Computed values

| formula | symmetry | system | theory | remark | result | lab value |
|---|---|---|---|---|---|---|
| A15 Cr3Ge | - | (001)-plane biaxial strain: -3% | r²SCAN | - | average volume per atom 11.3 A^3/atom | - |
| RuIr3 | No. 139 | - | vdW-DF3-opt2 | - | N(E) within ~0.2 eV of EF 0.959 states/eV per atom; mean carrier speed at the Fermi energy 6.374 10⁵ m/s | - |
| Mo2Ru | No. 164 | - | r²SCAN-L | - | E_f 0.18 eV per atom | - |
| Sr2ScO3Cl | No. 129 | [110] axis strained uniaxially by -1.5% | r²SCAN | - | calculated energy gap 4.58 eV | - |
| KInCl3 | No. 146 | - | r²SCAN | - | calculated energy gap 2.49 eV | - |
| LaInO3 | P63/mmc | -2% uniaxial strain along [11-20] | GGA-PBEsol | - | lowest zone-center optical phonon frequency (negative if imaginary) 67.03 cm^-1; mean high-frequency relative permittivity 4.605; isotropically averaged refractive index n(λ → ∞) 2.146 | - |
| ordered GeS0.5Se0.5 | No. 166 | - | GGA-PBEsol | without LO-TO splitting | highest Γ-point phonon frequency 199 cm^-1 | - |
| SnO2 | Fddd | - | r²SCAN | - | VRH shear modulus G 54.99 GPa; VRH Young's modulus 148.5 GPa; maximum phonon frequency at Γ (simulation cell) 756.4 cm^-1; polycrystalline Poisson's ratio ν (Hill average) 0.350; polycrystalline longitudinal elastic wave velocity vl 6.251 km s⁻¹; polycrystalline transverse sound velocity 3.002 km s⁻¹ | SnO2 (P42/mnm): Young's modulus 262 GPa (single crystal, Voigt-Reuss-Hill average of ultrasonic elastic constants), Poisson's ratio 0.29 (298 K), longitudinal speed of sound 7.05 km/s; SnO2 (rutile, P42/mnm): shear modulus 101.8 GPa, transverse speed of sound 3.84 km/s |
| VCu3 | No. 225 | - | r²SCAN | - | N(E) within ~0.2 eV of EF 0.538 states/eV per atom; mean carrier speed at the Fermi energy 2.918 10⁵ m/s | - |
| MoMnFeAl | P4mm | +2.4% biaxial strain in the (100) plane | r²SCAN | - | calculated energy gap 0.00 eV | - |
| Pb3SnS4 | No. 166 | at 6 GPa | DFT-LDA | - | average volume per atom 22.3 A^3/atom | - |
| PbSi3CGe3 | No. 25 | - | GFN1-xTB (tight binding) | doubtful: so small a gap may close between the k-points | calculated energy gap 0.09 eV | - |
| AuB | P-3m1 | - | TM | - | N(E) within ~0.2 eV of EF 0.355 states/eV per atom; mean carrier speed at the Fermi energy 7.877 10⁵ m/s | - |
| Pt2AgZn | No. 47 | - | HSEsol+SOC | - | calculated energy gap 0.00 eV | - |
| MgSnSe2 | No. 166 | - | DFT-LDA | - | calculated energy gap 0.31 eV | - |
| NaLi3Be2Te3S | Cm | - | HISS | doubtful: the cell and its end members may not have kept one structure | ΔH_mix relative to NaLi3Be2S4 (Cm) and NaLi3Be2Te4 (Cm) 11.46 meV atom⁻¹ | - |
| InGaSSe | No. 160 | (0001)-plane biaxial strain: -1% | rev-vdW-DF2 | - | average volume per atom 25.2 A^3/atom | - |
| Li2ThGeS4 | No. 10 | - | GGA-PBEsol | - | compression modulus 48 GPa | - |
| BeZn3O4 | No. 121 | at 2.5 GPa | SevenNet-0 (machine-learned potential) | - | average volume per atom 10.6 A^3/atom | - |
| Cu2AlBSe4 | I-4 | +3% uniaxial strain along [001], other dimensions held | GGA-PBEsol | without LO-TO splitting | highest Γ-point phonon frequency 526 cm^-1 | - |
| Cu2CaGeTe4 | No. 121 | - | HSE | - | calculated Eg (direct) 1.613 eV | - |
| TaPt | Cmcm | - | r²SCAN+SOC | - | N(E) within ~0.2 eV of EF 0.764 states/eV per atom; mean carrier speed at the Fermi energy 3.296 10⁵ m/s | - |
| KZnSO4F | C2/c | - | SevenNet-l3i5 (machine-learned potential) | - | lowest zone-center optical phonon frequency (negative if imaginary) -64.75 cm^-1 | - |
| Pt5SiP | No. 123 | - | PET-OMat-S (machine-learned potential) | - | lowest zone-center optical phonon frequency (negative if imaginary) -94.91 cm^-1 | - |